Simulation summary

1. alpha-quartz GeO2 in P3121: rigid-ion Morse (force field) energy relative to the Pbcn phase -10.08 meV per atom
2. FeB in Pnma: MACE-MPA-0 (machine-learned potential) average volume per atom 7.8 Å³ per atom [measured: volume 8.23 Å³/atom (300 K, diffraction)]
3. Zr5AsPTe4 in R3m: optB88-vdW density of electronic states g(E) within roughly 0.4 eV on either side of the Fermi level 0.331 states/eV per atom
4. Sn3Ge3N8 in P-6, -1% biaxial strain in the (0001) plane: DFT (PBEsol) strain energy per atom 2.081 meV per atom, ⟨σ∥⟩ (tension positive) -2.197 GPa
5. Cu2GaAl2 in P3m1, at 8 GPa: DFT (PBEsol) density of electronic states g(E) within roughly 0.2 eV on either side of the Fermi level 0.257 states/eV per atom
6. BaSrZrTiO6 in Pmm2, +1.5% uniaxial strain along [001]: hybrid DFT (HSE06) computed VBM–CBM gap 3.98 eV
7. ZnTiAg2 in Fm-3m: PET-OMAD-S (machine-learned potential) softest optical mode frequency at q = 0 (negative if unstable) 118.2 cm-1
8. SnCdTe2 in P-6m2: rev-vdW-DF2 lattice parameter a 4.490 Å, unit cell dimension c 17.73 Å, density 5.217 g/cc, average nearest-neighbor distance 2.881 Å, shortest center-to-vertex distance in the Sn coordination polyhedron 3.018 Å, maximum first-shell bond length around tin 3.018 Å
9. Hf2CoCu in P4/mmm: DFT (PBEsol) density of electronic states g(E) within roughly 0.2 eV on either side of the Fermi level 0.823 states/eV per atom, ⟨vF⟩ 3.892 10⁵ m/s
10. KGd3F10 in Fm-3m: PBE+U net spin moment 1.50 μB/atom
11. Si5C3Ge2 in I-4m2, +0.8% biaxial strain in the (001) plane: DFT (PBEsol) (remark: doubtful) strain energy per atom 0.995 meV per atom
12. CrFeCo2P2 in P-62m: DFT (PBEsol) net spin moment 0.56 μB/atom
13. Ta3As5 in Pmmm: PET-OMat-S (machine-learned potential) Hill shear modulus 52.25 GPa, Young's modulus E in the Hill approximation 139.2 GPa, Poisson's ratio (Hill) 0.332, polycrystalline longitudinal elastic wave velocity vl 4.333 km s⁻¹, vt (polycrystal) 2.173 km s⁻¹, ΘD (elastic) 281.1 K
14. In2Al3P2As3 in R3m, -0.5% biaxial strain in the (11-20) plane: GFN1-xTB (tight binding) average volume per atom 23.2 Å³ per atom
15. Ag12Sn3Sb in Pmm2, -3% uniaxial strain along [100]: MACE-MPA-0 (machine-learned potential) average volume per atom 19.5 Å³ per atom
16. CdSn3O4, 2D slab, +2% uniaxial strain in its plane, at right angles to a shortest lattice vector: DFT-LDA (remark: doubtful) electron affinity χ 2.53 eV
17. SnTe in R-3m: PBE+D3(BJ) average volume per atom 32.2 Å³ per atom [measured: SnTe (Fm-3m): volume 31.11 Å³/atom (diffraction)]
18. InAu2Sb3 in P3m1, at 1.5 GPa: PET-MAD-S 1.6 (machine-learned potential) average volume per atom 30.0 Å³ per atom
19. VTiSi4 in F222: PET-OMat-S (machine-learned potential) ΔEf -0.52 eV per atom
20. Rb4GaNbF12 in P-3m1: DFT (PBEsol) bulk modulus B 14 GPa
21. MnFe4 in I4/mmm, +2% biaxial strain in the (001) plane, other dimensions held: CHGNet 0.3.0 (machine-learned potential) strain energy per atom 4.913 meV per atom, ⟨σ∥⟩ (tension positive) 3.508 GPa
22. Cs4BaBr6 in R-3c, +3.6% uniaxial strain along [11-20]: DFT (PBEsol) computed minimum vertical band gap 4.481 eV
23. CoAl in P63/mmc: LAK net spin moment 0.49 μB/atom
24. TeSe in P3221: PET-OMat-S+D3(BJ) (machine-learned potential) average volume per atom 28.2 Å³ per atom